Simulation summary

CdAl4Sb4Se (R3m), -2.4% strain applied along the [11-20] axis / PBEsol / hole mass (harmonic mean over directions) 0.183 m_e / energy relative to the unstrained cell 3.919 meV/atom / uniaxial stress, positive in tension -1.786 GPa
γ-TeO2 (P212121), +4.5% shear strain between [010] and [100] / TM / hole mass (harmonic mean over directions) 3.537 m_e
BiInCl6 (R-3) / PET-OMat-S+D3(BJ) (machine-learned potential) (remark: without LO-TO splitting) / highest zone-center phonon frequency 291 cm-1
MgBeZn4S6 (Cm) / PET-MAD-S 1.6 (machine-learned potential) / formation energy -1.15 eV/atom
TiPt5P (P4/mmm) / OFR2 / formation energy -0.69 eV/atom
CaIn2BaCl6 (R3) / AM05 / formation energy -1.88 eV/atom
Pd4AuCuSn2 (Pmmm) / LDA / volume 15.5 Å³/atom
ZrCoNi (Cmcm), on the lattice of TaCoNi / HSE06 / elastic Debye temperature 402.0 K
MoWO5 (Amm2) / PET-OMat-S (machine-learned potential) / shear modulus (Hill average) 77.30 GPa / Young's modulus (Hill average) 202.2 GPa / Poisson's ratio (Hill average) 0.308 / longitudinal speed of sound in a polycrystal 6.775 km/s / transverse speed of sound in a polycrystal 3.570 km/s / elastic Debye temperature 492.2 K
InSbS2 (R3m), -0.75% biaxial strain in the (0001) plane / HSE06 / theoretical smallest direct gap 0.877 eV / hole mass (harmonic mean over directions) 0.521 m_e
ScHf5N6 (C2/m), under an applied pressure of 4 GPa / HSE06 / density of states within about 0.4 eV of the Fermi level 0.216 states/eV per atom
Pt / CHGNet 0.3.0 (machine-learned potential) / longitudinal speed of sound in a polycrystal 3.640 km/s / transverse speed of sound in a polycrystal 1.153 km/s / elastic Debye temperature 156.1 K; vs lab value: longitudinal speed of sound 3.96 km/s (298 K), transverse speed of sound 1730 m/s (293 K), Debye temperature 240 K (low-temperature value)
Ga5AlAs2Sb4 (C2) / PBEsol / volume 26.6 Å³/atom
Mo3VS2Se6 (Pm), +2.4% biaxial strain in (001), no Poisson relaxation / r²SCAN+D3(BJ) / density of states within about 0.4 eV of the Fermi level 0.302 states/eV per atom / energy relative to the unstrained cell 15.17 meV/atom / mean in-plane stress, positive in tension 5.085 GPa
TiV3C3 (R3m), +1.5% biaxial strain parallel to (0001) / CHGNet 0.3.0 (machine-learned potential) / volume 10.4 Å³/atom
SnGe2Br6 (C2/m) / mTASK (remark: doubtful) / hole mass (harmonic mean over directions) 1.507 m_e
ZrReS4, sheet, on the lattice of MoReS4 / r2SCAN / work function 5.92 eV
C4H9Cl2F3O3PSeSb (P21/c) / MS-PBEl / theoretical band gap 3.65 eV
Zr2MnIr2CuAl2 (Fmm2) / MS-PBEl / density of states within about 0.4 eV of the Fermi level 0.389 states/eV per atom
PbZn4S3Se2 (R3m) / vdW-DF-cx / volume 23.8 Å³/atom
Mn2B (I4/mcm), +3% strain applied along the [100] axis / r2SCAN / density of states within about 0.2 eV of the Fermi level 0.765 states/eV per atom / energy relative to the unstrained cell 9.632 meV/atom / uniaxial stress, positive in tension 12.00 GPa
NiCu5 (R32) / OFR2 / volume 11.1 Å³/atom
SrCrFeP2 (I-4m2) / r2SCAN / volume 17.5 Å³/atom
TiTaCu5Pt (Pmm2), -3.6% biaxial strain in the (001) plane / r2SCAN / lattice constant a 2.578 Å / lattice constant b 4.238 Å / lattice constant c 9.637 Å / density 11.70 g/cm³ / mean distance to the nearest neighbour 2.567 Å / shortest distance from Ta to its first shell of neighbours 2.578 Å